Computed values

Within mBJ, Ge$_3$Si$_3$N$_8$ in R3 (uniaxially strained by +0.75% along [0001]) is found to have a calculated smallest direct gap of 4.096 eV.
Within PBEsol, GeSi3O8 in P321 (+1% biaxial strain in the (0001) plane) (remark: doubtful) is found to have a longest distance from O to its first shell of neighbours of 1.756 Å.
Within PET-MAD-S 1.6 (machine-learned potential), a free-standing 2D crystal of ZnIn$_2$S$_4$ (isotropic in-plane strain of -1.2%) is found to have an energy relative to the unstrained cell of 3.374 meV/atom and a mean in-plane stress, positive in tension of -2.481 N/m.
MgZn$_2$O$_3$ in Imm2 (+3.6% shear deformation between [001] and [100]) was studied in HSE06@PBE, where its calculated band gap equals 3.1 eV. In the lab, MgZn2O3 (alloy, P63mc) shows a band gap of 3.99 eV (film, optical transmission).
Within PBEsol, LiC in Immm (-0.75% isotropic strain within the (100) plane) is found to have a volume of 11 Å³ per atom. Experimentally, unstrained LiC (Immm) has a volume of 11.99 Å³/atom (diffraction).
Within LDA, Ba$_2$ZrPbO$_6$ in P4/mmm is found to have a bulk modulus of 154 GPa.
Ni$_6$AuHg in P$\bar{6}$m2 (+0.75% isotropic strain within the (11$\bar{2}$0) plane) was studied in PBEsol, where its net moment equals 0.3 μB per atom.
KNaFeF$_4$ in I4mm was studied in r²SCAN, where its net moment equals 0.0 μB per atom.